We ran PBEsol on CrMoGe2S2 (P2/m) (remark: not the ground state) and found that its mean atomic volume is 17 A^3/atom.
When GeSiO4 (P21) is calculated with SevenNet-0 (machine-learned potential), the mean atomic volume is 16 A^3/atom.
We ran r2SCAN on Zn3Mg2S4Se (R3m) and found that its mean atomic volume is 21 A^3/atom.
When Mg2ZrTiO6 (P4/mmm) (at 5 GPa, started as P4/mmm) is calculated with SevenNet-0 (machine-learned potential), the mean atomic volume is 12 A^3/atom.
We ran MACE-MPA-0+D3(BJ) (machine-learned potential) on tetragonal BiOBr and found that its mean atomic volume is 21 A^3/atom. In experiments on BiOBr (P4/nmm), the volume is 20.64 Å³/atom (diffraction).
When Bi4AsTe4Cl (C2/m) (-2% biaxial strain in the (100) plane) is calculated with PET-MAD-S 1.6+D3(BJ) (machine-learned potential), the mean atomic volume is 32 A^3/atom.
When VOF3 (Pnc2) (+0.75% biaxial strain in the (100) plane) is calculated with PET-OMat-S+D3(BJ) (machine-learned potential), the mean atomic volume is 14 A^3/atom. Experiment gives unstrained VOF3 (P21/c) a volume of 13.02 Å³/atom (183 K, diffraction).
We ran MACE-MPA-0 (machine-learned potential) on MnCdMgO3 (P3m1) and found that its mean atomic volume is 14 A^3/atom.
We ran RPBE on Ga8P3As5 (R3m) and found that its mean atomic volume is 24 A^3/atom.
We ran PBE on SnHfSrBaO6 (Pmmm) (-1.6% uniaxial strain along [010]) and found that its mean atomic volume is 14 A^3/atom.
We ran PBE+D3(BJ) on PNbC2 (P63mc) and found that its mean atomic volume is 11 A^3/atom.
We ran SevenNet-0 (machine-learned potential) on LaBa2AsO6 (Fm-3m) and found that its mean atomic volume is 15 A^3/atom.
We ran PBEsol on Rh5B4 (P63/mmc) (-1% uniaxial strain along [11-20]) and found that its mean atomic volume is 11 A^3/atom. Experiment gives unstrained Rh5B4 (P63/mmc) a volume of 10.72 Å³/atom (diffraction).
When Zr3SrBa2O9 (Cmmm) is calculated with SevenNet-0 (machine-learned potential), the mean atomic volume is 15 A^3/atom.
When GeSnSSe (R3m) (at 8 GPa) is calculated with PET-MAD-S 1.6 (machine-learned potential), the mean atomic volume is 21 A^3/atom.
When B2NP (P-6m2) is calculated with LDA, the mean atomic volume is 12 A^3/atom.
When Ir3LaGe2 (P6/mmm) (-1.5% uniaxial strain along [1-100]) is calculated with AM05, the mean atomic volume is 17 A^3/atom.
When Mn6TbP4 (P-6m2) is calculated with PBE, the mean atomic volume is 13 A^3/atom.
When WTa (Pm-3m) is calculated with EAM (force field), the mean atomic volume is 17 A^3/atom.
We ran EAM (force field) on Al2AgNi (R3m) (+1.5% biaxial strain in the (0001) plane) (remark: doubtful: it relaxed to a cell whose proportions differ from the given one's by over 8%) and found that its mean atomic volume is 16 A^3/atom.
We ran PBE+U on Eu2BO3Br (P21/c) and found that its mean atomic volume is 19 A^3/atom.
When hcp Ag (P63/mmc) (-1.5% biaxial strain in the (0001) plane) is calculated with SCC-DFTB (tight binding), the mean atomic volume is 19 A^3/atom. In experiments on unstrained Ag (P63/mmc), the volume is 17.81 Å³/atom (diffraction).
We ran rigid-ion Morse (force field) on Ti2ZrBa3O9 (Amm2) (+1% biaxial strain in the (001) plane) (remark: doubtful) and found that its mean atomic volume is 14 A^3/atom.
When AlTiBi2O6 (I4/m) (at 6 GPa) is calculated with LDA, the mean atomic volume is 11 A^3/atom.